PbSnCa₆NF (F-43m) / HSE06 / computed band gap: 0.6 eV
HfGeO4 (I41/a), +2.4% biaxial strain in the (001) plane, other dimensions held / LMBJ / computed smallest direct gap: 6.008 eV
zinc-blende InP (F-43m), +1% biaxial strain in the (110) plane / PBEsol / volume: 26 Å³/atom; vs measured: unstrained InP (F-43m): volume 25.41 Å³/atom (diffraction)
Y₃N₂ (P-3m1) / PET-OMAD-S (machine-learned potential) / formation energy: -1.5 eV/atom
ScYCSe (P6₃mc) / PET-MAD-S 1.6 (machine-learned potential) / shear modulus (Hill average): 75.93 GPa / Young's modulus (Hill average): 181.7 GPa / elastic constant C11: 195.4 GPa / elastic constant C12: 53.18 GPa / elastic constant C13: 45.43 GPa / elastic constant C33: 220.1 GPa
Rb3K3TeS2Se3 (R3), -1.5% uniaxial strain along [1-100] / HSE06 / lowest optical phonon at the zone centre (negative if imaginary): 42.07 cm⁻¹
ZnMoNb₂ (P4/mmm) / MACE-MPA-0 (machine-learned potential) / elastic constant C44: 53.86 GPa / Poisson's ratio (Hill average): 0.335 / longitudinal speed of sound in a polycrystal: 5.408 km/s / transverse speed of sound in a polycrystal: 2.695 km/s / elastic Debye temperature: 353.4 K
AlInS₃ (R32) / TASK / computed smallest direct gap: 2.866 eV
CuFr₅O₂S (P4/mmm) / optPBE-vdW / volume: 39 Å³/atom
F (C2/m), external pressure of 1.5 GPa / rVV10 / volume: 12 Å³/atom
Be₂TeO (Cm) / r2SCAN / formation energy: -1.4 eV/atom
AlIn₂ScN₄ (Cmmm), external pressure of 4.5 GPa / HSE06 / volume: 11 Å³/atom
ZnMgO₂ (Pmc2₁) / LDA / volume: 11 Å³/atom
NbAg₃S₃Se (R3m) / r²SCANh+SOC / computed smallest direct gap: 2.756 eV
AlMgSiN₃ (P2₁) / GW (G₀W₀@HSE06) / computed band gap: 6.5 eV
MgCdZn2Te3S (Cm) / r2SCAN / mean electron effective mass: 0.18 m_e
Nb₃TaC₂P₂ (P3m1) / r²SCAN+SOC / volume: 14 Å³/atom
Cu2SiS3 (Cmc21), -2% uniaxial strain along [100] / HSE06 / volume: 18 Å³/atom
NbSr₂O₄ (I4/mmm), external pressure of 10 GPa / HSE06 / density of states within about 0.2 eV of the Fermi level: 0.266 states/eV per atom
Zn₃Cd₃S₂Se₄ (Cm) / PBEsol / bulk modulus: 61 GPa
MoCl6 (P-31m) / rSCAN / computed smallest direct gap: 1.351 eV
Fr2CuAgS3O (Cm) / PBEsol (remark: doubtful) / hole mass (harmonic mean over directions): 2.024 m_e
Pt₂Si (P4/nmm) / LDA (remark: doubtful: it includes the strain energy of another functional's geometry) / formation energy: -0.6 eV/atom; vs measured: Pt2Si (I4/mmm): formation enthalpy -190 kJ/mol (298.15 K, calorimetry)
Sn₂MgBeAs₄ (I-42m) / r2SCAN (remark: doubtful) / mean electron effective mass: 0.14 m_e